Simulation summary

Ti3VSi2Ge2 (space group #6), +2.4% (010) biaxial strain, out-of-plane dimension fixed / GGA-PBE / DOS near EF (about ±0.2 eV): 0.565 states/eV per atom
InSc2N3 (space group #164) / GGA-PBEsol / lattice parameter a: 3.222 Å / c lattice constant: 7.779 Å / D_calc: 5.860 g/cm3 / average nearest-neighbor distance: 2.250 Å
monoclinic gallium sesquioxide, +1.2% (001) biaxial strain / MACE-MPA-0+D3(BJ) (machine-learned potential) / average volume per atom: 10.9 Å³/atom [expt.: unstrained Ga2O3 (C2/m): volume = 10.44 Å³/atom (273 K, diffraction)]
Ta4Ti4CN7 (space group #38) / GGA-PBEsol / heat of formation: -1.43 eV atom⁻¹
diantimony triselenide (space group #62) / LDA (remark: doubtful: it includes the strain energy of another functional's geometry) / heat of formation: -0.24 eV atom⁻¹ [expt.: formation enthalpy = -127.7 kJ/mol (298 K)]
ditantalum pentoxide (space group #8) / GGA-PBE / shortest interatomic distance involving Ta: 1.870 Å
WMo3Se3Te5 (space group Pm) / r²SCAN / DOS near EF (about ±0.4 eV): 0.254 states/eV per atom
W3VGe4Si4 (space group #44) / TPSS / DOS near EF (about ±0.4 eV): 0.274 states/eV per atom
Zn4Mg4S5Se3 (space group #160), -3% (0001) biaxial strain / mBJ / orientationally averaged effective hole mass (harmonic average): 0.652 m0
CsO3Cl (space group #11) / GGA-PBEsol (remark: doubtful) / orientationally averaged effective hole mass (harmonic average): 4.510 m0
SnGeSiN4 (space group #6), -0.5% (100) biaxial strain / GGA-PBE / strain energy Es: 0.521 meV per atom / average in-plane stress (tensile positive): -1.181 GPa
CoNiAl2 (space group P4/mmm) / GGA-PBEsol / lattice parameter a: 2.827 Å / c lattice constant: 5.755 Å / D_calc: 6.194 g/cm3 / average nearest-neighbor distance: 2.457 Å / shortest Co–neighbor distance in the first coordination shell: 2.451 Å / maximum distance from Co to its first-shell neighbors: 2.451 Å
Pb2Ta2Ca (space group #129) / revPBE (remark: doubtful: it includes the strain energy of another functional's geometry) / heat of formation: 0.75 eV atom⁻¹
TaB (space group Fm-3m) / RPBE / average volume per atom: 12.3 Å³/atom [expt.: TaB (Cmcm): volume = 11.21 Å³/atom (diffraction)]
Mo4S6SeTe (space group #6), at 8 gigapascals / HSE06@PBE / calculated bandgap energy: 0.60 eV
Ru2SrBaO6 (space group #44), at 5 gigapascals / rev-vdW-DF2 / calculated bandgap energy: 0.00 eV
WTaS2Se2, 2D slab, isotropic in-plane strain of +0.5% / PW91 / DOS near EF (about ±0.2 eV): 0.450 states/eV per atom
SnRu2SeS2 (space group #7), under uniaxial strain of +2% in the [010] direction / GGA-PBEsol / average volume per atom: 17.6 Å³/atom
VTiO4 (space group #65), +1.5% (100) biaxial strain / GGA-PBE / DOS near EF (about ±0.2 eV): 0.526 states/eV per atom / spin polarization near EF: 99.88 % / largest on-site spin moment: 0.961 μ_B / strain energy Es: 7.381 meV per atom / average in-plane stress (tensile positive): 7.670 GPa
GeSi3 (space group #115) / SevenNet-l3i5 (machine-learned potential) (remark: without LO-TO splitting) / ω_max(Γ): 441 1/cm [expt.: Si0.75Ge0.25 (diamond-type random alloy, Fd-3m): highest zone-centre phonon = 502 cm⁻¹ (film, 300 K, Raman scattering)]
B2 RhIn / vdW-DF-C09 / average volume per atom: 16.6 Å³/atom [expt.: volume = 16.32 Å³/atom (diffraction)]
GaScO3 (space group #155) / GGA-PBEsol (remark: doubtful) / orientationally averaged effective hole mass (harmonic average): 1.401 m0
Pt4Co2Ge3 (space group Amm2), +1% biaxial strain in the (001) plane / GGA-PBE / maximum distance from Ge to its first-shell neighbors: 2.827 Å / out-of-plane strain normal to (001): -1.405 %
TaTiBa2O6 (space group #123), +2% (001) biaxial strain / GGA-PBE / lattice parameter a: 4.161 Å / c lattice constant: 8.078 Å / D_calc: 7.118 g/cm3 / average nearest-neighbor distance: 2.201 Å / shortest Ta–neighbor distance in the first coordination shell: 1.999 Å / maximum distance from Ta to its first-shell neighbors: 2.080 Å